We ran DFT (PBE) on O6 Pb2 Ta1 Y1 (P4/mmm, No. 123) (under 12 GPa) and found that its change in volume is -6.972 %.
We ran rSCAN on As1 Ca2 Na2 Sb1 (P4mm, No. 99) and found that its calculated band gap is 1.25 eV.
When In1 O3 Sc1 (Cm, No. 8) is calculated with MACE-MPA-0 (machine-learned potential) (remark: without LO-TO splitting), the top optical phonon is 629 cm⁻¹.
We ran PET-OMat-S (machine-learned potential) on Al1 In1 N2 (P3m1, No. 156) ((0001) plane strained biaxially by +4.5%) and found that its energy relative to the unstrained cell is 43.59 meV/atom and its mean in-plane stress, positive in tension is 10.83 GPa.
We ran PET-OMat-S (machine-learned potential) on Al1 In1 (Pm-3m, No. 221) and found that its energy of formation is 0.24 eV per atom.
When lead(II) tellurite (P2_1/m, No. 11) (+2% [010] uniaxial strain, lateral dimensions fixed) is calculated with WC, the calculated band gap is 2.49 eV.
When Ba2 Co1 Hg1 O4 (P4/mmm, No. 123) is calculated with SevenNet-l3i5 (machine-learned potential) (remark: doubtful: it relaxed to a cell whose proportions differ from the given one's by over 8%), the volume is 19.2 Å³ per atom.
When Al3 As2 Ga1 Sb2 (R3m, No. 160) is calculated with DFT (PBEsol), the bulk modulus is 59 GPa.
We ran DFT-LDA on BiCuCoSn (P3m1) (on the lattice of AuCuCoSn) and found that its density of states within about 0.2 eV of the Fermi level is 0.493 states/eV per atom and its mean Fermi velocity is 5.986 10⁵ m/s.
We ran r2SCAN meta-GGA on Ba2BiTaO6 (P4/mmm) and found that its energy of formation is -2.64 eV per atom.
When CsCl-type rhodium aluminide is calculated with DFT (PBE), the density of states within about 0.2 eV of the Fermi level is 0.279 states/eV per atom.
When scandium orthoaluminate (I4/mcm, No. 140) is calculated with DFT (PBE), the volume is 9.6 Å³ per atom. Experiment gives ScAlO3 (Pnma) a volume of 9.30 Å³/atom (283 K, diffraction).
We ran PBE+D3(BJ) on Ga4TeSeS2 (P3m1) (+1.6% biaxial strain in the (0001) plane, other dimensions held) (remark: without LO-TO splitting) and found that its top optical phonon is 316 cm⁻¹.
We ran GLLB-SC on NaCl-type magnesium selenide and found that its mean electron mass is 0.33 electron masses.
When BaPbO3 (Imma) is calculated with GLLB-SC (remark: doubtful: the differences between the cells may be largely numerical noise or rounding), the hole mass (harmonic mean over directions) is 0.710 m_e.
We ran PBE+D3(BJ) on Pd1 Se1 Te1 (P3m1, No. 156) ((0001) biaxial strain, ε_∥ = +3%, ε_⊥ = 0) (remark: doubtful) and found that its mean Fermi velocity is 5.634 10⁵ m/s.
When Ga2AlPAs2 (Cm) (-1% biaxial strain in the (001) plane) is calculated with DFT (PBE), the mean electron mass is 0.36 electron masses.
When Al1 C2 V3 (P6_3/mmc, No. 194) is calculated with DFT (PBEsol), the density is 5.281 g/cm³, the mean distance to the nearest neighbour is 2.119 Å, the lattice constant a is 2.886 Å, the lattice constant c is 17.77 Å and the mean distance from the V site to its first shell of neighbours is 2.025 Å.
When Cd6 S3 Se2 Te1 (P3m1, No. 156) is calculated with Stillinger-Weber (force field), the lowest optical phonon at the zone centre (negative if imaginary) is 35.62 cm⁻¹.
When C1 Ge1 Rb4 S2 Si2 (Cm, No. 8) (+0.8% axial strain in the [100] direction) is calculated with DFT (PBE), the longest distance from Si to its first shell of neighbours is 1.816 Å and the mean transverse strain is -0.151 %.
When Mo1 O12 W3 (Pmm2, No. 25) (+3% axial strain in the [010] direction) is calculated with DFT (PBE) (remark: doubtful: it includes the strain energy of another functional's geometry), the energy relative to the unstrained cell is 3.569 meV/atom.
When B4 Th1 Ti1 (Cmmm, No. 65) is calculated with r2SCAN meta-GGA, the volume is 11.4 Å³ per atom.
When 2H-copper(I) gallium oxide (P6_3/mmc, No. 194) is calculated with MACE-MPA-0+D3(BJ) (machine-learned potential), the lowest optical phonon at the zone centre (negative if imaginary) is 48.39 cm⁻¹.
When Ge3 N8 Si2 Sn1 (Pm, No. 6) is calculated with MACE-MPA-0 (machine-learned potential), the energy of formation is -0.35 eV per atom.